Calculated properties

Q: What does r²SCAN give for TaFe$_2$B in Cmcm?
A: The net spin moment is 0.88 μB per atom.

Task: estimate the HSE result for MgCrRh2 in P4/mmm.
Answer: net spin moment 0.69 μB per atom

Q: What does r²SCAN give for NbVF$_6$ in Fm$\bar{3}$m (remark: not the ground state)?
A: The net spin moment is 0.25 μB per atom.

Q: What does rVV10 give for UPt$_4$Cd in F$\bar{4}$3m (remark: not the ground state)?
A: The net spin moment is 0.33 μB per atom.

Task: estimate the GGA-PBEsol result for KReF$_6$ in Fm$\bar{3}$m (+3% uniaxial strain along [110]).
Answer: net spin moment 0.25 μB per atom

Q: What does DFT-LDA give for LiMnAs in P4/nmm (on the lattice of CrMnAs)?
A: The net spin moment is 0.86 μB per atom.

Q: What does PBEsol+SOC give for NiCoAl4 in P3m1?
A: The net spin moment is 0.10 μB per atom.

Q: What does GGA-PBEsol give for Hf$_3$V$_2$O$_{10}$ in R$\bar{3}$m?
A: The net spin moment is 0.13 μB per atom.

Task: estimate the LDA (VWN) result for PtNi$_2$ in P$\bar{3}$m1.
Answer: net spin moment 0.50 μB per atom

Task: estimate the vdW-DF result for CrNbZn$_4$ in F$\bar{4}$3m.
Answer: net spin moment 0.16 μB per atom

Task: estimate the GGA-PBEsol result for Fe$_{12}$Al$_3$Ga in Imm2 (spins ferromagnetic).
Answer: net spin moment 1.59 μB per atom

Q: What does r²SCAN give for SrRuCoO$_6$ in P312?
A: The net spin moment is 0.11 μB per atom.

Task: estimate the r²SCAN result for CsTlRuBr$_6$ in F$\bar{4}$3m.
Answer: net spin moment 0.22 μB per atom

Q: What does r²SCAN give for GdNiAl$_4$Ge$_2$ in R$\bar{3}$m?
A: The net spin moment is 0.88 μB per atom.
When it is measured, the saturation moment per atom is 0.8413 μB (polycrystal, in a saturating field, 3 K, VSM magnetisation at 80 kOe).

Task: estimate the HSE result for PrScSb in I4/mmm.
Answer: net spin moment 1.28 μB per atom

Q: What does SCAN+rVV10 give for MnInGe in I4mm?
A: The net spin moment is 1.06 μB per atom.

Task: estimate the r²SCAN result for HfMn$_2$Cu$_3$ in P4/mmm.
Answer: net spin moment 0.10 μB per atom

Q: What does AM05 give for MnPt$_7$ in I4/mmm?
A: The net spin moment is 0.54 μB per atom.

Q: What does GGA-PBEsol give for Mn$_2$Ag in I4/mmm (remark: not the ground state)?
A: The net spin moment is 2.20 μB per atom.

Task: estimate the N12 result for ZrTiCo2 in Fm-3m.
Answer: net spin moment 0.27 μB per atom

Q: What does r2SCAN+rVV10 give for CoPtBr$_6$ in C2/m (spins alternating (010) planes)?
A: The net spin moment is 0.00 μB per atom.

Q: What does r²SCAN give for Sr$_2$CoO$_3$Cl in P4/nmm (spins ferromagnetic) (remark: doubtful: the run may have ended in a false, metastable or unconverged electronic or spin state)?
A: The net spin moment is 0.46 μB per atom.

Q: What does HSEsol give for Co$_5$PtNi$_2$ in I4/mmm?
A: The net spin moment is 1.46 μB per atom.

Q: What does DFT-LDA give for Fe2PdPtTe8 in C2/m?
A: The net spin moment is 0.09 μB per atom.

Task: estimate the GGA-PBEsol result for MnAuLi in I4mm.
Answer: net spin moment 1.35 μB per atom

Task: estimate the HSE result for MgVSe$_2$ in C2/m.
Answer: net spin moment 0.00 μB per atom

Q: What does rVV10 give for IrMn in P4/mmm (+2.4% shear strain between [110] and [001])?
A: The net spin moment is 0.00 μB per atom.

Q: What does r²SCAN give for Y2CoNi4Si3 in P-4m2 (remark: doubtful)?
A: The net spin moment is 0.24 μB per atom.

Task: estimate the r²SCAN result for Sc$_4$ZrFe$_5$ in P4/mmm (at 2 GPa).
Answer: net spin moment 0.69 μB per atom

Task: estimate the LDA (VWN) result for Tm$_2$O$_2$Se in P$\bar{3}$m1.
Answer: net spin moment 0.76 μB per atom

Q: What does AM05 give for BaTi$_2$GaO$_6$ in Cm?
A: The net spin moment is 0.08 μB per atom.

Q: What does GGA-PBEsol give for PtFe$_4$Ni$_3$ in C2 (+4.5% uniaxial strain along [100])?
A: The net spin moment is 1.59 μB per atom.